Pb2Lu [I4/mmm, #139]
functional: HSE06
theoretical VBM–CBM gap: 0.0 eV

ScPO4 [Cmcm]
functional: HSE06
theoretical VBM–CBM gap: 5.4 eV
measured: ScPO4 (I41/amd): band gap = 7.2 eV

cubic BP(110), 14.4 Å thick
functional: r²SCAN
theoretical VBM–CBM gap: 0.6 eV
measured: bulk BP (F-43m): band gap = 2.2 eV (powder, optical spectroscopy)

GaIrSrO6(11-20) [P312, #149], 10.3 Å thick
functional: HSE06
theoretical VBM–CBM gap: 0.8 eV

AlPt2Mg(110) [P4/mmm, #123], 10.2 Å thick
functional: optB88-vdW
theoretical VBM–CBM gap: 0.0 eV

HfSn2SiO6 [R3, #146]
functional: HSEsol
theoretical VBM–CBM gap: 2.8 eV

Al4P3As(11-20) [P3m1, #156], 7.8 Å thick
functional: LDA
theoretical VBM–CBM gap: 1.8 eV

NaCl-type InAs(110), 4.0 Å thick
functional: LDA
theoretical VBM–CBM gap: 0.0 eV
measured: bulk InAs (sphalerite, F-43m): band gap = 0.36 eV (at Γ)

Zn2SrF6 [C2/m, #12]
functional: HSE06
theoretical VBM–CBM gap: 6.9 eV

Ir4CaSi2 [P42/mnm, #136]
functional: r²SCAN
theoretical VBM–CBM gap: 0.0 eV

SrCaIrPtSn4 [Amm2]
functional: r²SCAN
theoretical VBM–CBM gap: 0.0 eV

L12 Al3Dy
functional: HSE06
theoretical VBM–CBM gap: 0.0 eV